| formula | space group | case | theory | remark | result | experimental value |
|---|---|---|---|---|---|---|
| NaCeSe2 | R-3m | - | MS0 | - | maximum spin magnetic moment on a single atom 0.935 Bohr magnetons | - |
| Mg$_2$PtSn | P4/mmm | (110) surface plane, 4.4 Å thick layer | r2SCAN | doubtful | DOS within ~0.2 eV of E$_F$ 0.302 states/eV per atom | - |
| Ta3NbN4O4 | C2 | - | r2SCAN | - | average distance d$_{avg}$ from Ta to the 5 nearest atoms 1.999 Å; average distance d$_{avg}$ from Nb to the 5 nearest atoms 1.997 Å | - |
| CaY2AlO | P4/mmm | neutral Ca vacancy, 30-atom cell, from the pure elements | optPBE-vdW | doubtful: it includes the strain energy of another functional's geometry | energy of formation 0.7 eV | - |
| Zr4CoGa | P4/mcc | (101) surface, 6.2 Å film | vdW-DF3-opt1 | doubtful: it includes the strain energy of another functional's geometry | E$_{surf}$ 1.9 J/m^2 | - |
| FrAgS | Cmcm | - | PBEsol | - | atomic volume 34 Å3/atom | - |
| CoPt$_3$ | R$\bar{3}$m | (10$\bar{1}$0) surface plane, 7.8 Å thick layer | PBEsol | - | calculated E$_g$ 0.0 eV | - |
| CdSb2O6 | P-31m | neutral O vacancy, 27-atom cell, from the pure elements | MACE-MPA-0 (machine-learned potential) | - | energy of formation 4.0 eV | - |
| wolframite-type nickel(II) tungstate | - | - | vdW-DF | - | maximum spin magnetic moment on a single atom 1.539 Bohr magnetons | ordered moment 2.25 μB (single crystal, for Ni, single-crystal neutron diffraction) |
| GaTe | R-3m | sheet, 3 layers | LDA | - | electron affinity χ 4.4 eV | - |
| IrAl2 | P-62m | (10-10) surface, 18.4 Å film | HSE06 | - | workfunction 4.8 eV | - |
| Y$_2$CF$_2$ | - | film with its surfaces parallel to the (11$\bar{2}$0) planes, roughly 7 angstroms thick, using the ordered phase's crystallographic axes | r2SCAN | - | ionization energy 3.1 eV | - |